Sc₆Si₂C(1 1 1) (Fm3̄m, no. 225) (slab thickness = 15.0 Å) was studied in HSE12s, where its theoretical bandgap energy equals 0.00 eV.

hafnium cobalt silicide (HfCoSi₂) (Cmcm, no. 63) was studied in HSE06, where its theoretical bandgap energy equals 0.00 eV.

KNaEuNbO₅(1 0 0) (P4/nmm, no. 129) (slab thickness = 8.5 Å) was studied in HSEsol, where its theoretical bandgap energy equals 3.42 eV.

The (1 0 0) face of LaAg₂Sn₂ intermetallic (I4/mmm, no. 139) (slab thickness = 6.8 Å) was studied in HSE06, where its theoretical bandgap energy equals 0.00 eV.

VPtGa intermetallic (I4mm, no. 107) was studied in HSEsol, where its theoretical bandgap energy equals 0.00 eV.

Within HSE06, the (1 0 0) face of V₅Ga₃ intermetallic (I4̄m2, no. 119) (slab thickness = 9.1 Å) is found to have a theoretical bandgap energy of 0.00 eV.

An atomically thin sheet of TaWS₂Se₂ (Cm, no. 8) (1L) was studied in HSE06+D3(BJ), where its theoretical bandgap energy equals 0.00 eV.

The (0 1 0) face of scandium hafnium nitride (Sc₅HfN₆) (C2/m, no. 12) (slab thickness = 14.2 Å) was studied in HSE06, where its theoretical bandgap energy equals 0.00 eV.

Within LDA, the (110) surface of BaSn2Te3 (Pmc21) (12.3 Å film) is found to have a theoretical bandgap energy of 0.61 eV.

Within HSE12s, the (1 0 0) face of sodium chromium oxide (Na₂CrO₄) (I4̄2m, no. 121) (slab thickness = 13.8 Å) is found to have a theoretical bandgap energy of 4.53 eV.

Ag₂GeS₃ (Cmc2₁, no. 36) was studied in DD-r2SCANH, where its theoretical bandgap energy equals 1.73 eV. In the lab, it shows a band gap of 1.98 eV (optical absorption edge).

Within HISS, Cd2HgTe3 (Pmn21) is found to have a theoretical bandgap energy of 1.16 eV.

Within HSE06, FrHPo(0 1 0) (Amm2, no. 38) (slab thickness = 9.4 Å) is found to have a theoretical bandgap energy of 0.00 eV.

Within r2SCAN+D4, Cd₂HgS₂Te(1 0 0) (I4̄m2, no. 119) (slab thickness = 6.5 Å) is found to have a theoretical bandgap energy of 1.16 eV.

The (101̄0) face of Sc₃RhAl₃Sn₂ intermetallic (P6̄2m, no. 189) (slab thickness = 12.0 Å) was studied in HISS, where its theoretical bandgap energy equals 0.00 eV.

Within HSE06, the (0 1 0) face of potassium strontium ruthenium oxide (KSr₂RuO₅) (Immm, no. 71) (slab thickness = 6.1 Å) (remark: not the ground state) is found to have a theoretical bandgap energy of 2.14 eV.

Within BEEF-vdW, CaBiS₂Cl(1 0 0) (C2/m, no. 12) (slab thickness = 13.2 Å) is found to have a theoretical bandgap energy of 1.35 eV.

The (1 0 0) face of Fe₈Pt intermetallic (I4/mmm, no. 139) (slab thickness = 12.8 Å) was studied in r²SCAN, where its theoretical bandgap energy equals 0.00 eV.

Within HSE06, Cs₂SnBrI₃(1 0 0) (Immm, no. 71) (slab thickness = 8.6 Å) is found to have a theoretical bandgap energy of 1.88 eV.

Within HSEsol, Cu2NiO3 (Pmmn) (remark: not the ground state; doubtful) is found to have a theoretical bandgap energy of 1.32 eV.

Mo₅Pt₄ intermetallic (I4/mmm, no. 139) was studied in HISS, where its theoretical bandgap energy equals 0.00 eV.

IrAsTe (P2₁3, no. 198) was studied in HSE06, where its theoretical bandgap energy equals 1.46 eV.

The (1 1 0) face of Sc₄CoNi₃ intermetallic (P4/mmm, no. 123) (slab thickness = 4.4 Å) was studied in r²SCAN, where its theoretical bandgap energy equals 0.00 eV.

The (101̄1) face of Be₂Zr intermetallic (P6/mmm, no. 191) (slab thickness = 9.2 Å) was studied in HISS, where its theoretical bandgap energy equals 0.00 eV.